Calculated properties

Compound	Symmetry	Case	experiment	Functional	Remark	Volume [Å³/atom]
Mg3SnS4 (magnesium tin sulfide)	P4/mmm, no. 123	-	-	r2SCAN+SOC	-	19.7
Be5MgS4Te2	P3m1, no. 156	-	-	PBEsol	-	18.1
Pd-Cu-Al compound PdCu2Al	P4/mmm, no. 123	-	-	LDA	-	12.3
FeCo2Sb (iron cobalt antimonide)	I4/mmm, no. 139	-	-	PBEsol	-	12.6
In2Ga3BSb6	Pmm2, no. 25	-	-	AM05	-	28.7
Pt3Sn2S2 (platinum tin sulfide)	R-3m, no. 166	-	-	r2SCAN+D3(BJ)	-	20.0
Hf3TaP (hafnium tantalum phosphide)	Pm-3m, no. 221	-	-	r2SCAN	-	21.6
Ga2AlAs3 (gallium aluminum arsenide)	P3m1, no. 156	at 2 GPa	-	PET-MAD-S 1.6+D3(BJ) (machine-learned potential)	-	21.9
GeSnS3Te	P3m1, no. 156	-1.5% biaxial strain in the (0001) plane	-	rev-vdW-DF2	-	22.9
zinc blende CoN	-	-4.5% uniaxial strain along [110]	-	optB88-vdW	-	9.5
Hf-Ru-Cu compound Hf2RuCu	P4/mmm, no. 123	-	-	LDA	-	16.0
YZrAs2 (yttrium zirconium arsenide)	C2/m, no. 12	-	-	HSE12	-	21.9
CuZn2WAs4	I-42m	-	-	r2SCAN+SOC	-	22.2
InGa2Al2As5	I-4m2	-3% uniaxial strain along [110]	-	SevenNet-0 (machine-learned potential)	-	24.5
fluorite-type PtAl2	-	+1.2% uniaxial strain along [111]	unstrained PtAl2 (Fm-3m): volume 17.20 Å³/atom (diffraction)	rev-vdW-DF2	-	17.5
Zr-Au-Zn compound ZrAuZn2	Fm-3m, no. 225	-	-	HSE06	-	16.6
Cu2CrO2	P-3m1	-	-	HSE06	not the ground state	11.4
GaPSiS	P3m1, no. 156	-	-	PBEsol+D3(BJ)	-	19.9
InP	P42/mnm	-	InP (F-43m): volume 25.03 Å³/atom (diffraction)	PET-OMAD-S (machine-learned potential)	-	26.8
Ti2Ge (titanium germanide)	P63/mmc, no. 194	-	-	r2SCAN	-	15.6
orthorhombic tridymite (SiO2)	C2221, no. 20	+1% biaxial strain in the (100) plane	unstrained SiO2 (C2221): volume 15.08 Å³/atom (diffraction)	PBEsol	-	15.7
YSc2InN4 (yttrium scandium indium nitride)	P4/mmm, no. 123	-	-	MACE-MPA-0 (machine-learned potential)	-	12.7
Pd4AuGaP	P4/mmm	-	-	r2SCAN+D3(BJ)	-	15.0
Ba2Ca2Au4As3P	Cm, no. 8	-	-	HISS	-	24.2
Cu-Ag compound Cu2Ag3	C2/m, no. 12	-	-	PBEsol	-	14.6
HfTiRh2As2 (hafnium titanium rhodium arsenide)	P-4m2, no. 115	-	-	LDA	-	17.1
GaAl2SbAs2	Imm2, no. 44	-	-	LDA	-	24.1
HgZn2SeTe2	P3m1, no. 156	-	-	r2SCAN	-	28.7
Mg-Co-Sn compound Mg2CoSn	P63/mmc, no. 194	-	-	r2SCAN	-	18.1
K2PtSe2 (potassium platinum selenide)	Immm, no. 71	-	-	r2SCAN	-	27.1
Sr2Au2InAg	P1	-	-	HISS	-	26.4
Ti3Ir2PdAl3	P-62m	-	-	r2SCAN	-	15.3